With optB88-vdW, we obtain for Zr2CN4 (P-3m1, no. 164) a theoretical smallest direct gap of 2.290 eV.

Calculations on PbSi5C4Ge2 (P3m1, no. 156) with PBEsol yield a formation energy of 0.4 eV per atom.

Calculations on 2H-WSe2 (+2.4% shear deformation between [11-20] and [1-100]) with PET-OMAD-S+D3(BJ) (machine-learned potential) (remark: without LO-TO splitting) yield a highest zone-center phonon frequency of 312 cm⁻¹. In experiments on unstrained WSe2 (P63/mmc), the highest zone-centre phonon is 310 cm⁻¹ (resonant Raman scattering).

With r²SCAN, we obtain for MgPb2Sn3Te6 (C2/m, no. 12) a lattice constant a of 19.61 Å, a lattice constant b of 4.512 Å, a lattice constant c of 9.040 Å, a density of 6.654 g/cm³, a mean distance to the nearest neighbour of 3.094 Å and a β of the conventional cell of 103.2 °.

With PBEsol, we obtain for FeCoAl2 (Fm-3m, no. 225) (P = 10 GPa) (remark: without LO-TO splitting) a highest zone-center phonon frequency of 398 cm⁻¹.

With r2SCAN+rVV10, we obtain for WTe3Se8 (R-3m, no. 166) (P = 2 GPa) a lattice constant a of 7.813 Å, a lattice constant c of 17.47 Å, a density of 6.465 g/cm³, a mean distance to the nearest neighbour of 2.634 Å, a shortest distance from Te to its first shell of neighbours of 2.790 Å and a longest distance from Te to its first shell of neighbours of 2.791 Å.

With PBEsol, we obtain for Ir2SbAsSe2 (P21, no. 4) (-2.25% uniaxial deformation along [001], cell otherwise fixed) a static dielectric constant of 23.

Calculations on BiInSb2Te6 (Imm2, no. 44) with r²SCAN (remark: without LO-TO splitting) yield a highest zone-center phonon frequency of 137 cm⁻¹.

With r2SCAN+rVV10, we obtain for MgSn2S3 (Immm) a volume of 22 Å³ per atom.

With PBEsol, we obtain for Sn3Ge2Si (P3m1, no. 156) a density of states within about 0.2 eV of the Fermi level of 0.025 states/eV per atom, a shear modulus (Hill average) of 33.43 GPa, a Young's modulus (Hill average) of 83.52 GPa, an elastic constant C11 of 105.2 GPa, an elastic constant C12 of 33.53 GPa and an elastic constant C13 of 27.79 GPa.

Calculations on AlB3N3Sb (R3m) (on the lattice of AlB3N3As) with PBEsol (remark: without LO-TO splitting) yield a highest zone-center phonon frequency of 1259 cm⁻¹.

Calculations on Sn2ZnN (C2/m, no. 12) with PBEsol yield a mean distance from the Sn site to its 3 nearest neighbours of 2.423 Å.

Calculations on CaHgO2 (R-3m, no. 166) with r²SCAN yield a formation energy of -1.9 eV per atom.

With r²SCAN, we obtain for Tl2ZnSiTe4 (I-42m) a volume of 31 Å³ per atom.

With LAK, we obtain for Cu3Al5 (Fmm2) a density of states within about 0.2 eV of the Fermi level of 0.303 states/eV per atom.

With r²SCAN, we obtain for MnCr7 (I4/mmm, no. 139) (remark: doubtful) a density of states within about 0.2 eV of the Fermi level of 0.375 states/eV per atom, a spin polarisation near the Fermi level of 55.10 % and a largest spin moment on one atom of 3.523 μB.

Calculations on Ti3Cu (Pm-3n, no. 223) with LDA yield a density of states within about 0.2 eV of the Fermi level of 1.237 states/eV per atom, a shear modulus (Hill average) of 59.43 GPa, a Young's modulus (Hill average) of 156.9 GPa, an elastic constant C11 of 250.4 GPa, an elastic constant C12 of 93.21 GPa and an elastic constant C44 of 49.23 GPa.

With PBEsol, we obtain for Ti5Ni3 (P4/mmm, no. 123) (remark: without LO-TO splitting) a highest zone-center phonon frequency of 303 cm⁻¹.

With PET-OMat-S (machine-learned potential), we obtain for L12 Ni3Mn (Pm-3m, no. 221) (fixed Ni3Pd cell) a lowest optical phonon at the zone centre (negative if imaginary) of 186.8 cm⁻¹.

Calculations on hcp Ag (+2% biaxial strain parallel to (11-20), zero out-of-plane strain) with r²SCAN yield a mean distance to the nearest neighbour of 2.886 Å, a shortest distance from Ag to its first shell of neighbours of 2.886 Å and a longest distance from Ag to its first shell of neighbours of 2.972 Å.

With PBEsol, we obtain for HfIr3 (Pm-3m, no. 221) (P = 2 GPa) (remark: without LO-TO splitting) a highest zone-center phonon frequency of 184 cm⁻¹.

Calculations on HfMnAu4 (C2/m, no. 12) (+4.5% shear deformation between [010] and [100]) with PET-OMat-S (machine-learned potential) (remark: without LO-TO splitting) yield a highest zone-center phonon frequency of 185 cm⁻¹.

Calculations on V4InC2Sb (P-6m2, no. 187) with r²SCAN yield a formation energy of -0.4 eV per atom.

Calculations on Li5Pd (P-62m, no. 189) with PBEsol yield a volume of 16 Å³ per atom.

Calculations on VNO5 (P4/nmm, no. 129) with PET-OMat-S+D3(BJ) (machine-learned potential) yield a bulk modulus of 78 GPa.

Calculations on Ca2NbN3 (C2/c, no. 15) with HSE06 yield a lowest optical phonon at the zone centre (negative if imaginary) of -41.44 cm⁻¹.

Calculations on Al3NPAs (P3m1) (+0.5% biaxial strain in the (11-20) plane) with PET-OMAD-S (machine-learned potential) yield a volume of 18 Å³ per atom.

With N12-SX, we obtain for In3GaP3As (Pm) a theoretical band gap of 1.4 eV.

With r2SCAN+rVV10, we obtain for ZrSe2 (R-3m, no. 166) a lowest optical phonon at the zone centre (negative if imaginary) of 113.7 cm⁻¹.

Calculations on ordered Zr0.75Hf0.25O2 (I-42m, no. 121) with LDA yield a theoretical band gap of 4.0 eV.

Calculations on CoCu2In2 (P3m1, no. 156) with WC (remark: doubtful: it includes the strain energy of another functional's geometry) yield a formation energy of 0.1 eV per atom.

With MACE-MPA-0 (machine-learned potential), we obtain for KNaS (P63/mmc, no. 194) a bulk modulus of 23 GPa.